How well do first-principles methods describe LaRu2As2 (I4/mmm)?

### Lattice constant a
| source | value | notes |
|---|---|---|
| PBE | 4.205 Å | calculated |
| r²SCAN | 4.174 Å | calculated |
| PBEsol | 4.171 Å | calculated |
| expt. | 4.182 Å | 295 K, powder X-ray diffraction |

### Band gap
| source | value | notes |
|---|---|---|
| HSE06 | 0.00 eV | calculated |
| r²SCAN | 0.00 eV | calculated |
| WC+SOC | 0.00 eV | calculated |
| rMS-RPBEl | 0.00 eV | calculated |
| WC | 0.00 eV | calculated |
| BEEF-vdW | 0.00 eV | calculated |
| PBEsol | 0.00 eV | calculated |
| r2SCAN+rVV10 | 0.00 eV | calculated |
| optB88-vdW | 0.00 eV | calculated |
| LDA | 0.00 eV | calculated |
| PW91 | 0.00 eV | calculated |
| r2SCAN+SOC | 0.00 eV | calculated |
| LDA+SOC | 0.00 eV | calculated |
| PBE | 0.00 eV | calculated |
| expt. | 0 eV | a metal, no gap |

### Superconducting temperature
| source | value | notes |
|---|---|---|
| isotropic Eliashberg theory in r2SCAN | 6.2 K | calculated |
| anisotropic Eliashberg theory in r2SCAN | 6.9 K | calculated |
| r2SCAN, by Allen and Dynes formula | 6.8 K | calculated |
| r²SCAN | 6.2 K | calculated |
| r2SCAN, by McMillan's formula | 6.1 K | calculated |
| expt. | 7 K | the onset of the transition, by magnetic susceptibility, on a polycrystal |